Crystal & Space group & System & experiment & Theory & Remark & Result \\
\hline
Laves phase RbBi2 & - & constrained to the CsBi2 lattice & - & revPBE+D3(BJ) & doubtful & density of states within about 0.2 eV of the Fermi level 0.676 states/eV per atom \\
SnSSe & Cc & -0.8% uniaxial strain along [010] & SnSSe (alloy, P-3m1): band gap = 1.59 eV (nanostructure, diffuse reflectance) & PBE0 & - & calculated band gap 3.2 eV \\
trigonal CdHgZn2S4 & P3m1, trigonal & +3% (0001) biaxial strain, out-of-plane dimension fixed & - & PET-OMAD-S (machine-learned potential) & - & energy relative to the unstrained cell 16.69 meV/atom; mean in-plane stress, positive in tension 3.792 GPa \\
rhombohedral Hf2Pb3C3Sn2 & R3m, rhombohedral & at p = 4 GPa & - & DFT-r2SCAN & - & density of states within about 0.2 eV of the Fermi level 0.466 states/eV per atom \\
orthorhombic NaO4Cl & Cmcm, orthorhombic & - & volume = 13.58 Å³/atom (diffraction) & DFT-PBEsol & - & volume 14 Å³ per atom \\
orthorhombic Ta3Zr3Sb2 & Pmm2, orthorhombic & - & - & revPBE & - & density of states within about 0.2 eV of the Fermi level 1.176 states/eV per atom \\
In3Au & Fm-3m & on the lattice of In3Ga & - & MS2 & doubtful & mean Fermi velocity 11.13 10⁵ m/s \\
BiSbSeTe2 & - & two-dimensional crystal, uniaxial strain ε_yy = +1.6%, y in-plane and ⊥ shortest lattice vector & - & HSE06@PBE & doubtful & ionization energy 5.6 eV \\
rhombohedral ScGaO3 & R32, rhombohedral & (0001) biaxial strain, ε = +2.4% & - & SevenNet-l3i5 (machine-learned potential) & without LO-TO splitting & highest zone-center phonon 602 cm⁻¹ \\
RuW2NbO8 & Cmmm & +4.5% uniaxial strain along [001] & - & DFT-PBEsol & doubtful & density of states within about 0.4 eV of the Fermi level 0.337 states/eV per atom \\
trigonal Hf6CN5 & P-3m1, trigonal & - & - & DFT-PBE & - & density of states within about 0.4 eV of the Fermi level 0.280 states/eV per atom \\
trigonal Ag5CuSn6 & P-3m1, trigonal & - & - & PET-OMat-S (machine-learned potential) & - & volume 23 Å³ per atom \\